Calculated properties

Q: What does DFT-PBEsol give for PtCu2Al2 (P3m1, trigonal)?
A: The volume per atom is 14.5 Å3/atom.

Task: estimate the DFT-r2SCAN result for NaGaH4 (Cmcm, orthorhombic).
Answer: volume per atom 13.0 Å3/atom
In the lab, it shows a volume of 13.32 Å³/atom (diffraction).

Q: What does DFT (LDA) give for CuIn2AsTe2 (I-4m2)?
A: The volume per atom is 28.4 Å3/atom.

Task: estimate the DFT-r2SCAN result for L10 MnNi.
Answer: volume per atom 12.0 Å3/atom
As measured, it has a volume of 11.89 Å³/atom (diffraction).

Task: estimate the DFT (LDA) result for HfGaAl (P-6m2, hexagonal).
Answer: volume per atom 16.6 Å3/atom

Q: What does DFT-HSE06 give for CuAu-type CuInS2?
A: The volume per atom is 21.5 Å3/atom.
Experimentally, CuInS2 (I-42d) has a volume of 21.20 Å³/atom (diffraction).

Task: estimate the r2SCAN-L result for Ca2FeO3 (Immm).
Answer: volume per atom 12.4 Å3/atom

Task: estimate the r2SCAN+D3(BJ)-ATM result for SrAg2Ga (R-3m) (+1.6% uniaxial strain along [1-100]).
Answer: volume per atom 24.1 Å3/atom

Task: estimate the DFT-r2SCAN result for MgPbCdSnTe4 (P2/m, monoclinic).
Answer: volume per atom 30.6 Å3/atom

Task: estimate the DFT-PBEsol result for In2Y6Ga3Si (I4mm, tetragonal).
Answer: volume per atom 22.9 Å3/atom

Q: What does DFT-PBEsol give for K2InScS4 (P-3m1, trigonal)?
A: The volume per atom is 22.9 Å3/atom.

Q: What does DFT-r2SCAN give for NaTaN2 (I-42d)?
A: The volume per atom is 15.6 Å3/atom.

Task: estimate the WC result for PtPd6Cu (Fm-3m, cubic).
Answer: volume per atom 14.4 Å3/atom

Q: What does HSE06+D3(BJ) give for AlTe (R-3m, rhombohedral)?
A: The volume per atom is 29.4 Å3/atom.

Q: What does DFT-PBEsol give for SnGeSi6 (Amm2, orthorhombic)?
A: The volume per atom is 21.9 Å3/atom.

Task: estimate the r2SCAN+D3(BJ) result for Y3BiS4Se2 (Pm).
Answer: volume per atom 26.6 Å3/atom

Task: estimate the DFT-r2SCAN result for Al3InS6 (R3).
Answer: volume per atom 18.4 Å3/atom

Task: estimate the PET-OMAD-S (machine-learned potential) result for MgWO4 (Cmcm, orthorhombic).
Answer: volume per atom 13.2 Å3/atom
Experimentally, MgWO4 (P2/c) has a volume of 10.98 Å³/atom (diffraction).

Task: estimate the DFT (LDA) result for Ge3Si (Pmma, orthorhombic).
Answer: volume per atom 21.2 Å3/atom

Q: What does r2SCAN+D3(BJ)-ATM give for La2Ti2SiO9 (C2/m, monoclinic)?
A: The volume per atom is 12.4 Å3/atom.
As measured, it has a volume of 12.42 Å³/atom (diffraction).

Q: What does revTPSS give for alpha-Sn (Fd-3m, cubic)?
A: The volume per atom is 35.3 Å3/atom.
As measured, it has a volume of 34.19 Å³/atom (diffraction).

Task: estimate the DFT-r2SCAN result for In2TaAlB8 (P6/mmm).
Answer: volume per atom 11.3 Å3/atom

Q: What does DFT-PBEsol give for TiZr3Ga2 (Fmm2, orthorhombic)?
A: The volume per atom is 18.8 Å3/atom.

Q: What does SCAN+rVV10 give for CaBiN (Pmmn, orthorhombic)?
A: The volume per atom is 21.3 Å3/atom.

Task: estimate the DFT-PBEsol result for Ba2Ir2Zn (Immm, orthorhombic).
Answer: volume per atom 24.0 Å3/atom

Task: estimate the SevenNet-0 (machine-learned potential) result for Al3GaS4Se2 (Cm).
Answer: volume per atom 25.8 Å3/atom

Task: estimate the DFT-HSE06 result for FePtCoNi5 (P4/mmm, tetragonal).
Answer: volume per atom 11.8 Å3/atom

Task: estimate the DFT (LDA) result for TaRuN (P4/nmm, tetragonal).
Answer: volume per atom 11.6 Å3/atom

Q: What does r2SCAN+D3(BJ) give for CuGe2P3 (Cm, monoclinic)?
A: The volume per atom is 18.8 Å3/atom.

Task: estimate the DFT-r2SCAN result for VMo (Pm-3m, cubic).
Answer: volume per atom 14.3 Å3/atom

Task: estimate the DFT-r2SCAN result for In3NPAs (Cm, monoclinic).
Answer: volume per atom 22.6 Å3/atom

Task: estimate the DFT-r2SCAN result for Na2RuZnC6N6 (Fm-3m, cubic).
Answer: volume per atom 18.5 Å3/atom